DFT results

compound & space group & case & method & IP [eV] & expt. \\
\hline
Cs4KH5 & - & (11-20) film, about 9 Å thick (on the ordered crystal's own axes) & GGA-PBEsol & 3.0 & - \\
yttrium(III) selenide & R$\bar{3}$c & (10$\bar{1}$1) face, 11.7 Å film & r²SCAN+rVV10 & 5.7 & - \\
Pb$_3$SnSe$_3$Te & P4mm & (110) face, 6.3 Å film & WC & 4.0 & - \\
ordered PbS$_{0.5}$Se$_{0.5}$ & I4$_1$/amd & (110) face, 10.6 Å film & HSE & 4.6 & - \\
MgCd$_2$STe$_2$ & P3m1 & (11$\bar{2}$0) face, 8.8 Å film & HSE & 6.2 & - \\
KNCO & R3m & (11$\bar{2}$0) face, 10.4 Å film & HISS & 7.0 & - \\
hafnium zirconium titanium sulfide HfZr$_2$TiS$_8$ & P2 & sheet, 1 layer & mBEEF & 6.9 & - \\
Cs2MgBr4 & I4/mmm & (100) surface, 13.4 Å film & LDA & 5.7 & - \\
ordered In$_{0.2}$Ga$_{0.8}$As & I$\bar{4}$m2 & (100) face, 8.1 Å film & r²SCAN+rVV10 & 5.1 & - \\
BaSr$_3$Sb$_2$O & I4mm & (100) face, 9.9 Å film & GGA-PBEsol & 2.5 & - \\
Cs2AgBiCl6 & I4/m & (100) surface, 15.1 Å film & GGA-PBEsol & 5.8 & Cs2AgBiCl6 (Fm-3m): ionisation energy 6 eV (film, UPS) \\
Pb2SnS3 & - & (100) film, about 8 Å thick ({110} on the underlying cubic axes), with Hg for the outermost Pb & LDA+U & 5.3 & - \\
Ag$_2$HgGeSe$_3$Te & Cm & (010) face, 12.6 Å film & r²SCAN & 5.8 & - \\
BaO & P63/mmc & (10-10) surface, 11.7 Å film & HSEsol & 3.6 & BaO (Fm-3m): ionisation energy 5 eV (photoemission threshold) \\
cadmium diarsenide & P2$_1$/c & (100) face, 9.6 Å film & GGA-PBEsol & 4.3 & - \\
barium calcium tungstate & Fm$\bar{3}$m & (110) face, 8.9 Å film & GGA-PBEsol & 5.3 & - \\